Simulation summary

HSE06@PBE gives a two-dimensional crystal of r-boron nitride (N = 5 layers) a calculated direct band gap of 5.527 eV. As measured, BN (hexagonal (layered), P63/mmc) has a smallest direct gap of 6.42 eV (film, 300 K, photocurrent excitation spectroscopy).

rev-vdW-DF2 gives a two-dimensional crystal of α-germanium(II) selenide in No. 62 (N = 3 layers) an ionization energy of 4.7 eV. Measurements on GeSe (orthorhombic (GeS-type, Pnma)) find an ionisation energy of 5.47 eV (photoemission).

r²SCAN gives a beta-lithium aluminide(110) slab (8.9 Å thick) a density of states N(E) averaged over approximately EF ± 0.2 eV of 0.297 states/eV per atom.

GGA-PBEsol gives MoN in P63/mmc a volume of 10 A^3/atom. Measurements on MoN (P63mc) find a volume of 10.01 Å³/atom (diffraction).

r2SCAN+rVV10 gives orthorhombic Ca2Ti2O5S in No. 38 a conduction-band effective mass of 0.91 mₑ.

PET-OMAD-S (machine-learned potential) predicts that rhombohedral Pb4SnSe5 in No. 166 has a volume of 28 A^3/atom.

PBE+D3(BJ) predicts that hexagonal TaMoS4 in No. 187 (remark: doubtful) has a density of states N(E) averaged over approximately EF ± 0.4 eV of 0.326 states/eV per atom.

GGA-PBEsol gives monoclinic InGaScAlO6 in No. 8 a bulk modulus B0 of 151 GPa.

GGA-PBEsol predicts that a cubic MnZn(110) slab in No. 221 (10.4 Å thick) has a work function of 4.8 eV.

r²SCAN predicts that α-platinic oxide in No. 164 has a conduction-band effective mass of 0.88 mₑ.

DFT-LDA predicts that a rhombohedral molybdenum diboride(11-20) slab (9.0 Å thick) has a density of states N(E) averaged over approximately EF ± 0.2 eV of 0.430 states/eV per atom.

GGA-PBE predicts that the neutral tantalum vacancy in cubic ordered Ta0.25Nb0.75C in No. 221 (32-atom cell, μi = μi(pure element)) has an E_f of 4.7 eV.

r²SCAN gives the (10-10) surface of delta′-NbN in P63/mmc (7.7 Å film) a surface energy of 2.4 J m-2.

GGA-PBEsol gives the neutral cesium vacancy in cubic Cs2ScAgCl6 in No. 225 (supercell size: 30 atoms) a net spin magnetic moment per cell of 1.001 Bohr magnetons and a maximum spin magnetic moment on a single atom of 0.136 Bohr magnetons.

MACE-MPA-0 (machine-learned potential) predicts that cubic LaSc3 in No. 221 has a volume of 28 A^3/atom.

PBEsol+D3(BJ) gives a tetragonal KLiZnS2(100) slab in No. 119 (3.9 Å thick) an ionization energy of 4.8 eV.

GGA-PBEsol gives trigonal ordered Mg0.5Cd0.5S in No. 156 a lattice parameter a of 4.076 Å, a length of lattice vector c of 6.578 Å, a density of 3.523 g/cm3, a mean nearest-neighbour (NN) spacing of 2.469 Å and a closest atom–atom distance of 2.451 Å.

HSE06+D3(BJ) predicts that cadmium replacing antimony (5-fold site) in a sheet of diantimony trisulfide (with 12.5% cadmium) (remark: doubtful) has a work function of 5.7 eV.

HSE06@PBE gives B2 KCl in Pm-3m a calculated Eg of 6.1 eV. Experimentally, KCl (NaCl structure, Fm-3m) has a band gap of 8.5 eV (approximate value).

DFT-LDA predicts that a two-dimensional crystal of BiSbS3 has an ionization energy of 6.0 eV.

PET-OMat-S (machine-learned potential) predicts that the neutral hydrogen vacancy in tetragonal CsKHCl in No. 99 (32-atom cell, μi = μi(pure element)) has an E_f of 0.6 eV.

GGA-PBE predicts that a trigonal AuCuSnBi(11-20) slab in No. 156 (4.4 Å thick) has a mean nearest-neighbour (NN) spacing of 2.619 Å, a z_max − z_min of the slab's atomic positions of 2.663 Å and a closest atom–atom distance of 2.585 Å.

DFT-LDA gives cubic ordered Zn0.5Cd0.5In2O4 in No. 216 a bulk modulus B0 of 155 GPa.

GGA-PBE gives cubic TaSi in No. 225 a volume of 17 A^3/atom.

GGA-PBEsol gives the (100) surface of CuSnO2 in I4mm (7.7 Å film) a surface energy of 0.6 J m-2.

PET-MAD-S 1.6 (machine-learned potential) gives orthorhombic SnSi2CGe2 in No. 44 a volume of 19 A^3/atom.

HSE predicts that a film, in (001) orientation, of caesium chloride (approx. thickness 11 Å, Ag instead of the outermost Cs) has an electron affinity of 5.2 eV.

GGA-PBEsol predicts that a tetragonal Co2Pd(110) slab in No. 139 (5.5 Å thick) has a net magnetic moment μ of 1.3 μ_B/atom.

GGA-PBEsol gives a L12-ordered Fe3Pt(111) slab (4.2 Å thick) (remark: doubtful) an electron spin polarization in an energy window around EF of -63.63 %.

DFT-LDA gives the (100) surface of PtNiGeSi in Pmn21 (3.5 Å film) a density of states N(E) averaged over approximately EF ± 0.2 eV of 0.614 states/eV per atom.

PBE+D3(BJ) predicts that tetragonal NiBNBi in No. 129 has a ΔEf of 0.1 eV per atom.

DFT-LDA predicts that the neutral zinc vacancy in rhombohedral ordered Mg0.8Zn0.2O in No. 166 (40-atom cell, μi = μi(pure element)) (remark: doubtful: it includes the strain energy of another functional's geometry) has an E_f of 6.4 eV.